LaF2 (P63/mmc) was studied in HSE06+D3, where its theoretical bandgap equals 1.73 eV. Within r2SCAN, the (11-21) surface of La3Ga3Al2SnO14 (P321) is found to have a surface energy γ of 1.18 J/m2. the (3 1 0) TaNb₂B₂ surface (P4/mbm, no. 127) was studied in r2SCAN, where its surface energy γ equals 3.51 J/m2. Within r2SCAN, the (1 1 1) Ta₂W₂B surface (Cmcm, no. 63) is found to have a WF of 4.75 eV. Experiment gives TlBr (Pm-3m) an electronic permittivity of 5.34 (290 K). rock-salt TlBr (Fm-3m) was studied in r2SCAN, where its ε_∞ (r2SCAN) equals 4.52. the (0001) In₃Se₄ surface (R-3m, no. 166) was studied in r2SCAN+rVV10, where its surface energy γ equals 0.14 J/m2. the (1 1 0) NiF₂ surface (Pbcn, no. 60) was studied in r2SCAN, where its surface energy γ equals 0.71 J/m2. Within r2SCAN, LiHg2 (P6222) is found to have a magnetization M of 0.00 μB/atom. Within r2SCAN, harmonic, Mg4ZnS5 (R3m) is found to have a r2SCAN wavenumber of the lowest Γ-point optical phonon (negative when imaginary) of 49 cm⁻¹, an ω_max(Γ) (r2SCAN, no LO-TO splitting) of 418 cm⁻¹, a lowest phonon frequency at cell-doubling wave vectors from r2SCAN (negative values denote imaginary modes) of 25 cm⁻¹, a frequency of the most unstable phonon mode from r2SCAN (negative, or 0 if all modes are stable) of 0 cm⁻¹, a r²SCAN maximum phonon frequency ω_max of 432 cm⁻¹ and a r2SCAN phonon frequency averaged over all modes of 241 cm⁻¹. As measured, Li3InP2 (I41/acd) has a band gap of 1.99 eV (powder, UV-Vis reflectance). Within HSE06, Li₃InP₂ (P4₂/nmc, no. 137) is found to have a theoretical bandgap of 1.77 eV. AuGaO₂ (P6₃/mmc, no. 194) (temperature: 300, mass of: Au, mass: 63.5) was studied in Boltzmann equation in the hybrid HSE06, with Au's mass set to 63.5, where its wave-like tunneling fraction of κ_L at 300 K from the HSE06 Boltzmann transport equation with one element's atomic mass altered equals 1.00 %, its four-phonon scattering fraction for heat-carrying phonons at 300 K (BTE, HSE06, one element's mass changed) equals 8.5 %, its κ_L-weighted median phonon MFP at 300 K (HSE06 BTE, one element's atomic mass modified) equals 65.9 nm, its κ_L along a at 300 K (HSE06 BTE, one element's mass changed) equals 21.94 W m-1 K-1, its κ_L along b at 300 K (BTE, HSE06, one element's mass modified) equals 21.94 W m-1 K-1 and its lattice thermal conductivity along the c axis at 300 K (BTE, HSE06) with the atomic mass of one element altered equals 32.33 W m-1 K-1. KNaRuOsO₆ (R-3, no. 148) was studied in r2SCAN+rVV10, where its magnetization M equals 0.00 μB/atom. DyCo₂B₂ (I4/mmm, no. 139) was studied in r2SCAN, where its electron-phonon resistivity at 300 K along the direction of highest conductivity equals 9.18 μΩ·cm, its maximum-to-minimum directional resistivity ratio equals 1.62, its phonon-limited resistivity at 77 K from the Ziman formula (r2SCAN) equals 1.30 μΩ·cm, its r2SCAN phonon-limited TCR at 300 K equals 0.433 % per K, its r2SCAN Drude scattering time τ at 300 K equals 20.5 fs and its Drude plasma frequency calculated with r2SCAN equals 4.40 eV. Within r2SCAN+rVV10, BaPdP₂O₇ (Pnma, no. 62) is found to have a density of 4.81 g/cm^3, an E_hull (compound itself excluded from the hull) of 12 meV per atom and a crystal binding energy relative to isolated atoms of 5.46 eV atom⁻¹. The (1 0 0) surface of K₂Hf₃O₆(O₂) (P2₁/m, no. 11) was studied in r2SCAN, where its VBM depth below vacuum equals 3.28 eV. CrGeO₃ (P-31m, no. 162) was studied in r2SCAN, where its theoretical bandgap equals 2.78 eV. Within a learned potential, harmonic, on a structure that the potential relaxed and DFT didn't, Ta₂Co₂CuGe (Cmcm, no. 63) (element: Ge) is found to have a wavenumber of the lowest-lying q = 0 optical phonon computed with an ML potential (negative for an unstable mode) of 69 cm⁻¹, a highest Γ-point phonon frequency without LO-TO splitting (machine-learning potential) of 374 cm⁻¹, a lowest vibrational wavenumber among modes that double the unit cell (machine-learned force field, negative when imaginary) of 50 cm⁻¹, a most negative phonon frequency (MLIP, 0 if no imaginary modes) of 0 cm⁻¹, an upper limit of the phonon spectrum predicted by an ML potential of 374 cm⁻¹ and a mean phonon frequency ⟨ω⟩ (MLIP) of 173 cm⁻¹. K2HgCl4 (Cmmm) was studied in DD-r2SCANH with spin-orbit coupling, where its lowest direct band-to-band transition energy minus band gap in DD-r2SCANH equals 0.04 eV. the (2 2 -1) (NO)F·3HF surface (Cc, no. 9) was studied in r2SCAN+rVV10, where its surface energy γ equals 0.30 J/m2. ZnSc8Ti9N18 (P4/mmm) was studied in r2SCAN, where its minimum plasma energy over polarizations equals 4.67 eV, its second-highest principal plasma energy divided by the highest equals 0.84, its α_sol (flat surface) equals 49 %, its visible light transmittance of a film 10 nm thick equals 67 %, its localized surface plasmon resonance quality factor −ε_1/ε_2 at 633 nm equals 0.00 and its reflectance at 633 nm equals 15 %. dmitryivanovite (CaAl₂O₄) was studied in Boltzmann equation in r2SCAN, where its ratio of coherence conductivity κ_c to total lattice thermal conductivity κ_L at 300 K (BTE with the r2SCAN functional) equals 31.19 % and its average phonon linewidth-to-frequency ratio at 300 K from the Boltzmann transport equation with r2SCAN equals 2.11 %. Experiment gives SiP (Cmc21) a density of 2.4 g/cm³ (powder). Within r2SCAN+rVV10, SiP (P6₃/mmc, no. 194) is found to have a density of 2.38 g/cm^3, an E_hull (compound itself excluded from the hull) of -39 meV per atom and a crystal binding energy relative to isolated atoms of 4.35 eV atom⁻¹. Within r2SCAN+U, NbVO₄ (P-42₁m, no. 113) is found to have a formation energy of -2.83 eV atom⁻¹. Tb₂ScSe₃ (P-3m1, no. 164) was studied in r2SCAN, where its density equals 7.30 g/cm^3, its E_hull (compound itself excluded from the hull) equals 19 meV per atom and its D(E_F) equals 0.51 per eV per atom. BaYbF₄ (I4₁/amd, no. 141) was studied in r2SCAN, where its formation energy equals -4.07 eV atom⁻¹. Ag₂PdO₃ (C2/m, no. 12) was studied in r2SCAN, where its volume equals 13.1 Å^3/atom. Cu₃AgP₈ (P2₁, no. 4) was studied in PBEsol, where its theoretical smallest direct gap equals 0.80 eV. In the lab, MgO (Fm-3m) shows a thermal conductivity of 52 W/(m K) (300 K, handbook value). h-BN-type MgO (temperature: 300) was studied in Boltzmann equation in r2SCAN, where its r2SCAN BTE lattice thermal conductivity at 300 K, averaged over x, y and z equals 81.66 W m-1 K-1, its lattice thermal conductivity along the least conductive direction at 300 K (r2SCAN) equals 58.5 W m-1 K-1, its lattice thermal conductivity anisotropy ratio κ_max/κ_min at 300 K (BTE, r2SCAN) equals 2.19, its average phonon linewidth-to-frequency ratio at 300 K from the Boltzmann transport equation with r2SCAN equals 0.70 % and its ratio of coherence conductivity κ_c to total lattice thermal conductivity κ_L at 300 K (BTE with the r2SCAN functional) equals 0.36 %. Within r2SCAN, InSi2P (P21/m) is found to have an ε_∞ (r2SCAN) of 11.22. SrMg₃₀NiO₃₂ (P4/mmm, no. 123) was studied in r2SCAN+U, where its Λ_50 (r2SCAN+U phonon BTE, 300 K) equals 140.7 nm and its relative weight of four-phonon processes in the scattering of heat-conducting phonons at 300 K (r2SCAN+U Boltzmann transport) equals 3.4 %. L12 Ni₃Sn (Pm-3m, no. 221) was studied in PBEsol, where its compression modulus equals 191 GPa. ZrRuTe (F-43m) (temperature: 900, bands: hse06, carriers: holes, doping: 19) was studied in perturbation theory (r2SCAN), where its high-frequency dielectric constant used as input to AMSET equals 15.7.